Computed values

DFT (r2SCAN) run on TaV7 (I4/mmm, #139), at 12 GPa finished: calculated band gap = 0.00 eV
DFT-PBEsol run on ScAu4As2 (P4_2/mnm, #136), on the lattice of ScCu4As2 finished: calculated band gap = 0.00 eV
HSEsol run on Ag3InAl2Se6 (I2_12_12_1, #24) finished: calculated band gap = 1.64 eV
r2SCAN+D3(BJ) run on C10H4As2S2 (P2_1/c, #14) finished: calculated band gap = 1.52 eV
revTPSS run on FeRu3Al12 (Amm2, #38), -1.5% biaxial strain in the (001) plane finished: calculated band gap = 0.00 eV
r2SCAN+rVV10 run on Ga4AlP2As3 (Imm2), +2.4% biaxial strain in the (010) plane finished: calculated band gap = 1.20 eV
hybrid DFT (HSE06) run on Ga2B3N3P2 (I-4m2, #119), at 6 GPa finished: calculated band gap = 0.00 eV
hybrid DFT (HSE06) run on TiPt2Al5 (I4/mmm, #139), +2.4% uniaxial strain along [100] finished: calculated band gap = 0.00 eV
mBEEF run on PdAuSb2 (P-3m1, #164), at 2 GPa finished: calculated band gap = 0.00 eV
PBEsol+D3 run on SbAlCl6 (C2/m), -1% biaxial strain in the (010) plane finished: calculated band gap = 3.45 eV
DFT (r2SCAN) run on Hg2OS (I-42d, #122) finished: calculated band gap = 0.00 eV
AM05 run on Sc2TaCo2 (Cmmm, #65) finished: calculated band gap = 0.00 eV
hybrid DFT (HSE06) run on SrPd2SnP (I4mm, #107), +2.4% biaxial strain in the (001) plane finished: calculated band gap = 0.00 eV
hybrid DFT (HSE06) run on CaPbAl2O5 (Cm, #8) finished: calculated band gap = 3.14 eV
HISS run on Ni5IrGe3 (Amm2, #38) finished: calculated band gap = 0.00 eV
HSE03 run on Sc2Re2BC2 (P1) finished: calculated band gap = 0.00 eV
hybrid DFT (HSE06) run on Cd4ZnHgSe5Te (Cm) finished: calculated band gap = 0.97 eV
vdW-DF3-opt1 run on Cs3AsO2S2 (Imm2) finished: calculated band gap = 2.79 eV
hybrid DFT (HSE06) run on Ca4Zr3O10 (I4/mmm, #139), at 2 GPa finished: calculated band gap = 4.74 eV
hybrid DFT (HSE06) run on ScCuTe2 (R-3m, #166) finished: calculated band gap = 0.77 eV
hybrid DFT (HSE06) run on cubic Pb2ScNbO6 (Fm-3m, #225) finished: calculated band gap = 3.67 eV [expt.: Pb2ScNbO6 (alloy, Pm-3m): band gap 3.2 eV (optical absorption edge)]
MS2 run on In2GaP2As (Immm, #71), at 5 GPa finished: calculated band gap = 0.00 eV
hybrid DFT (HSE06) run on AlSbO4 (Cmcm, #63) finished: calculated band gap = 3.25 eV
hybrid DFT (HSE06) run on MgCdTe2 (P4/mmm) finished: calculated band gap = 0.00 eV
HISS run on C48H26N20 (P-1, #2) (remark: doubtful: the gap is so narrow that the bands may be crossed or inverted) finished: calculated band gap = 0.10 eV
HSE12s run on In3GaPSb3 (Pm, #6) finished: calculated band gap = 0.31 eV
DFT-PBEsol run on Co2Cu2Ni (P-1, #2), P-1 order with 50% unlike pairs finished: calculated band gap = 0.00 eV
GW (G0W0@HSE06) run on Au5LaS4 (P-1) finished: calculated band gap = 1.60 eV
hybrid DFT (HSE06) run on LuAg5 (C2/m, #12) finished: calculated band gap = 0.00 eV
hybrid DFT (HSE06) run on BeHg3Se3Te (Amm2, #38) finished: calculated band gap = 0.32 eV
hybrid DFT (HSE06) run on LiBa4Bi3O12 (Im-3m), on the lattice of LiBa4Ta3O12 (remark: doubtful: two programs disagree under PBEsol) finished: calculated band gap = 2.36 eV
DFT-PBEsol run on BaRhCoSn2 (P4/nmm, #129) finished: calculated band gap = 0.00 eV